First-principles data

We ran HSE06 on a zinc-on-gallium substitution (site 6 of 7) in Ga₇P₆As (space group R3m, #160) (sublattice concentration 1/21) and found that its theoretical max. energy gap near E_F is 1.926 eV and its theoretical energy gap between occupied and unoccupied states is 0.000 eV. We ran HSE06 on RhAuIn₄(101) surface (space group P4/mmm, #123) (3.7-Å-thick slab) (remark: doubtful: it includes the strain energy of another functional's geometry) and found that its E_surf is 0.72 J m-2. When Ca₃La₄ (space group I4/mmm, #139) is calculated with PBEsol, the near-Fermi-level density of states (DOS, window half-width ≈ 0.2 eV) is 1.236 states/eV per atom, the Hill shear modulus is 12.50 GPa, the polycrystalline Young's modulus (Hill) is 31.69 GPa, the elastic stiffness constant C11 is 43.49 GPa, the elastic stiffness constant C12 is 5.18 GPa and the elastic stiffness constant C13 is 18.41 GPa. We ran MS0 on the (110) surface of Cd2SPo (space group I-42d) (6.7 Å film) and found that its IP is 5.30 eV. We ran HSE06 on Rh₂In₂Sn(100) surface (space group P4/mbm, #127) (10.6-Å-thick slab) and found that its E_vac − E_F is 4.43 eV. We ran vdW-DF3-opt1 on Si₃CN₄ (space group Pm, #6) and found that its m_e* is 0.53 m_0. When OsRuP₄ (space group P2/m, #10) is calculated with PBEsol, the theoretical band gap is 0.61 eV. When a (101)-oriented slab of V₆Ga₂C (~9 Å thick, indexed on the ordered crystal's axes, outermost V replaced by W) is calculated with PBEsol, the E_vac − E_F is 4.37 eV. We ran LDA on CaZr₅N₆(010) surface (space group C2/m, #12) (4.9-Å-thick slab) (remark: doubtful: it includes the strain energy of another functional's geometry) and found that its E_surf is 3.74 J m-2. We ran SevenNet-0 (machine-learned potential) on a neutral gallium monovacancy in Mn₃Zn₂Ga₂ (space group C2/m, #12) (28-atom supercell, referenced to the pure elements) (remark: doubtful: it relaxed to a cell whose proportions differ from the given one's by over 8%) and found that its formation energy E_f is 1.54 eV. We ran MACE-MPA-0 (machine-learned potential) on monoclinic HfMo₂O₈ (space group C2/c, #15) and found that its V/N is 13.6 Å³ per atom. We ran r2SCAN on InAlB₂N₄ (space group Pmm2, #25) and found that its lattice parameter a is 2.865 angstrom, its unit cell dimension b is 5.787 angstrom and its c-axis length is 4.357 angstrom. We ran PBEsol on an aluminum-on-silicon substitution (5-fold site) in Sr₂Au₄ZnSi₃ (space group C222, #21) (sublattice concentration 1/9) and found that its near-Fermi-level density of states (DOS, window half-width ≈ 0.4 eV) is 0.390 states/eV per atom. We ran r2SCAN on a neutral aluminum monovacancy (next to 1 N) in Al₃N₂As (space group P6₃mc, #186) (48-atom supercell) and found that its near-Fermi-level density of states (DOS, window half-width ≈ 0.4 eV) is 0.067 states/eV per atom. We ran MGGAC on a freestanding sheet of WO₂Cl₂ (space group Cc, #9) (2-layer) and found that its IP is 8.75 eV. When Cs substituting for Rb (site 2 of 2) in Rb2PdF2Cl2 (space group Pmm2) (1 in 8) is calculated with DD-r2SCANH, the theoretical energy gap between occupied and unoccupied states is 6.058 eV. When PtFeO₂(112̄0) surface (space group R3̄m, #166) (8.3-Å-thick slab) is calculated with HSE06, the E_vac − E_F is 4.20 eV. When a neutral cesium antisite on the rubidium site in CsRbCd₂P₂ (space group P3̄m1, #164) (24-atom supercell) is calculated with HSE06, the theoretical max. energy gap near E_F is 1.027 eV and the theoretical energy gap between occupied and unoccupied states is 1.027 eV. When Fe₃Al₂B₂(100) surface (space group Cmmm, #65) (4.3-Å-thick slab) is calculated with PBEsol, the E_vac − E_F is 4.51 eV. We ran HSE06 on K₃TaSe₂Po₂ (space group Fmm2, #42) and found that its lattice parameter a is 11.26 angstrom, its unit cell dimension b is 12.56 angstrom and its c-axis length is 8.741 angstrom. We ran LDA on CaMg₅Sc₄ (space group P4/mmm, #123) and found that its near-Fermi-level density of states (DOS, window half-width ≈ 0.4 eV) is 1.111 states/eV per atom. Experiment gives Pr2O2Te (I4/mmm) an optical gap of 2.6 eV (roughly, at an unstated temperature, from a diffuse-reflectance Tauc plot, on a powder). We ran r2SCAN on the (100) surface of Pr2O2Te (space group I4/mmm) (4.0 Å film) and found that its theoretical band gap is 0.76 eV. When the (010) surface of alpha-PbO2 (space group Pbcn) (14.8 Å film) is calculated with r2SCAN+rVV10, the E_surf is 1.26 J m-2. We ran PBEsol on a neutral hafnium antisite on the aluminum site in Hf₃Rh₂PdAl₃ (space group P31m, #157) (27-atom supercell, referenced to the pure elements) and found that its formation energy E_f is 1.40 eV. When Rb₂AgNbS₄(100) surface (space group Fddd, #70) (5.8-Å-thick slab) is calculated with HSE06, the CBM depth below vacuum is 3.22 eV. When the (001) surface of CeRuSn (space group C2/m) (9.6 Å film) is calculated with r2SCAN+SOC (remark: doubtful: it includes the strain energy of another functional's geometry), the E_surf is 1.20 J m-2. We ran PBEsol on TiGa(001) surface (space group I4₁/amd, #141) (9.6-Å-thick slab) and found that its E_vac − E_F is 3.65 eV. When IrRhAl6 (space group C2/m) is calculated with SOGGA11, the near-Fermi-level density of states (DOS, window half-width ≈ 0.4 eV) is 0.213 states/eV per atom and the E_mix (ref. IrAl₃ and RhAl₃, both P63/mmc) is 2.361 meV/atom. When Te substituting for I (3-fold site) in SrIn2I4 (space group C2/m) (1 in 20) is calculated with r2SCAN+rVV10, the lattice parameter a is 15.28 angstrom, the unit cell dimension b is 4.705 angstrom, the c-axis length is 10.49 angstrom, the average distance from the dopant site to its 3 nearest neighbors is 3.037 angstrom and the relative variation of the volume per atom is -0.896 %. When a freestanding sheet of SnGeIn₄Te₈ (space group C2/m, #12) (1 layer thick) is calculated with rVV10, the near-Fermi-level density of states (DOS, window half-width ≈ 0.2 eV) is 0.291 states/eV per atom. When Rh₃Ga₄ (space group R3̄m, #166) is calculated with HSE06, the near-Fermi-level density of states (DOS, window half-width ≈ 0.4 eV) is 0.353 states/eV per atom. We ran PBEsol on Ti substituting for Hf in HfMn4In (space group F-43m) (1 in 4) and found that its near-Fermi-level density of states (DOS, window half-width ≈ 0.4 eV) is 1.280 states/eV per atom, its degree of spin polarisation around E_F is 22.09 %, its M_tot per cell is 6.431 μ_B and its largest atomic spin magnetic moment is 0.777 μ_B.